Simulation summary

orthorhombic ordered MoHf₀.₅Ti₀.₅O₄ (Immm, #71); PBEsol; electronic DOS in a window of about ±0.4 eV centered on the Fermi energy 0.459 states/eV per atom; degree of spin polarisation around EF 62.18 %; maximum local spin moment 1.536 Bohr magnetons
orthorhombic ordered Ge₀.₅Si₀.₅O₂ (C222₁, #20); PBEsol (remark: doubtful: it includes the strain energy of another functional's geometry); enthalpy of formation -2.2 eV/atom
Ti2STe2Se, sheet, -0.5% biaxial strain in its plane; LDA; average nearest-neighbor distance 2.527 Å; thickness excluding van der Waals radii 3.712 Å; shortest Ti–neighbor distance in the first coordination shell 2.381 Å; maximum first-shell bond length around titanium 2.744 Å
rhombohedral ordered W₀.₅Mo₀.₅S₂ (R3m, #160); PBE (remark: doubtful: it includes the strain energy of another functional's geometry); enthalpy of formation -0.9 eV/atom
monoclinic In₆AlPAs₆ (Cm, #8); r²SCAN; enthalpy of formation -0.4 eV/atom
ReO3-type aluminum fluoride, under biaxial strain of -3% in the (001) plane; r²SCAN; me* 0.58 mₑ
Al2TeSe (P-6m2), +4.5% shear strain between [11-20] and [0001]; PBE+D3(BJ); average nearest-neighbor distance 2.545 Å; shortest Se–neighbor distance in the first coordination shell 2.501 Å; maximum first-shell bond length around selenium 2.504 Å
rhombohedral ZnSiS₃ (R3c, #161), ε_[0001] = +1%, uniaxial; PBE; strain energy per atom 0.512 meV per atom; σ (uniaxial, tension positive) 1.156 GPa
open-framework Si (Si24) (Cmcm); vdW-DF-C09; me* 0.30 mₑ [experiment: Si (phase not stated): electron mass = 0.19 m_e (lowest value of the anisotropic mass)]
orthorhombic ordered W₀.₅Mo₀.₅O₃ (Amm2, #38), ε_[010] = +3%, uniaxial; PBE (remark: doubtful); harmonic mean of the directional hole effective masses 1.728 mₑ
monoclinic W₃TeO₁₂ (Cm, #8), at 5 GPa; r²SCAN; cell length a 10.63 Å; b lattice parameter 10.63 Å; c-axis length 3.809 Å; crystallographic density Dx 6.726 g/cm3; average nearest-neighbor distance 1.824 Å; mean bond length between the Te site and its 6 nearest neighbours 1.885 Å
rhombohedral ordered PdSe₀.₇₅S₁.₂₅ (R3, #146), under biaxial strain of -1.6% in the (0001) plane; PBEsol; cell volume per atom 18 Å^3/atom
monoclinic ordered Sn₀.₆₂₅Ge₀.₃₇₅ (Cm, #8), ε_[010] = +2%, uniaxial; r²SCAN; electronic DOS in a window of about ±0.2 eV centered on the Fermi energy 0.054 states/eV per atom; strain energy per atom 2.835 meV per atom; σ (uniaxial, tension positive) 1.552 GPa
orthorhombic germanium carbide (Imm2, #44); rev-vdW-DF2; calculated band gap Eg 0.0 eV
theta-Al2O3 (C2/m), -2.4% uniaxial strain along [001]; PBEsol; cell length a 11.95 Å; b lattice parameter 2.919 Å; c-axis length 5.502 Å; crystallographic density Dx 3.626 g/cm3; average nearest-neighbor distance 1.783 Å; shortest Al–neighbor distance in the first coordination shell 1.748 Å [experiment: Al2O3 (C2/m): a = 11.854, b = 2.904, c = 5.622 Å (neutron powder diffraction, on the paper's own axes); unstrained Al2O3 (θ, C2/m): density = 3.56 g/cm³ (293 K)]
tetragonal tellurium dibromide (P4₂/mnm, #136), at 2 GPa; PBEsol+D3(BJ); harmonic mean of the directional hole effective masses 0.407 mₑ
rhombohedral AgCu₄PdSn₂ (R3m, #160); PBEsol; enthalpy of formation 0.0 eV/atom
tetragonal zirconium silicate (P4/nbm, #125), strained +1.5% in shear between [100] and [001]; HSE06@PBE; calculated band gap Eg 5.5 eV [experiment: unstrained ZrSiO4 (body-centred tetragonal, I41/amd): band gap = 6.5 eV (approximate experimental value)]
TiMo2NbO8 (Immm); r²SCAN; electronic DOS in a window of about ±0.4 eV centered on the Fermi energy 0.406 states/eV per atom
VHI (P63/mmc); LDA; enthalpy of formation 0.1 eV/atom
rhombohedral BaSr₂TiCrO₈ (R3m, #160); PET-OMAD-S (machine-learned potential); lowest optical-branch frequency at the BZ center (negative for an imaginary mode) -106.8 cm^-1
gallium(II) sulfide, 2D slab; r2SCAN+D4; electron affinity 3.4 eV
anatase titanium dioxide; PBEsol+D3(BJ) (remark: without LO-TO splitting); highest phonon wavenumber at q = 0 (without LO–TO splitting) 629 cm^-1 [experiment: highest zone-centre phonon = 639 cm⁻¹ (anatase, powder, Raman)]
rhombohedral ordered PbZr₀.₅Ti₀.₅O₃ (R3m, #160); r²SCAN (remark: doubtful: it includes the strain energy of another functional's geometry); ΔE relative to Pmm2 -2.58 meV per atom
trigonal SnSi₅Ge₆ (P3m1, #156); MS2; calculated direct band gap 0.158 eV
CuPt-ordered Ga2PAs (R3m), on the lattice of Al2PAs; PET-OMat-S (machine-learned potential); bulk modulus K 68 GPa
trigonal Al₃NPSb (P3m1, #156); PBEsol; electronic DOS in a window of about ±0.2 eV centered on the Fermi energy 0.274 states/eV per atom
orthorhombic NbTi₃Si₂Ge₂ (Pmmm, #47); PBE; electronic DOS in a window of about ±0.2 eV centered on the Fermi energy 0.624 states/eV per atom
Au2CuInSn4 (P2/m); r²SCAN; shortest In–neighbor distance in the first coordination shell 2.753 Å; maximum first-shell bond length around indium 3.201 Å
tetragonal zinc gallium selenide (I4̄, #82), at the lattice parameters of ZnIn₂Se₄; GLLB-SC; calculated direct band gap 1.953 eV [experiment: unstrained ZnGa2Se4 (defect chalcopyrite, I-4): band gap = 2.2 eV (298 K, approximate)]
trigonal WCoAl (P3₁12, #151); LAK; cell volume per atom 14 Å^3/atom
tetragonal LaMnSi₂ (P4/mmm, #123); MACE-MPA-0 (machine-learned potential); cell volume per atom 17 Å^3/atom [experiment: LaMnSi2 (Cmcm): volume = 18.86 Å³/atom (293 K, diffraction)]